Calculated properties

crystal	symmetry	system	observed	functional	remark	mean atomic volume [Å3/atom]
GaAs	P63/mmc	-	GaAs (F-43m): volume 22.59 Å³/atom (diffraction)	GFN1-xTB (tight binding)	doubtful: it relaxed to a cell whose proportions differ from the given one's by over 8%	31.1
Al2NiPt	P21	+0.8% biaxial strain in the (010) plane	-	PBE	-	13.9
Ti4MnTl2	I4/mcm	-	-	PBE	-	19.8
CdLi2Pb	P-6m2	-	CdLi2Pb (F-43m): volume 19.97 Å³/atom (diffraction)	PBEsol	-	21.4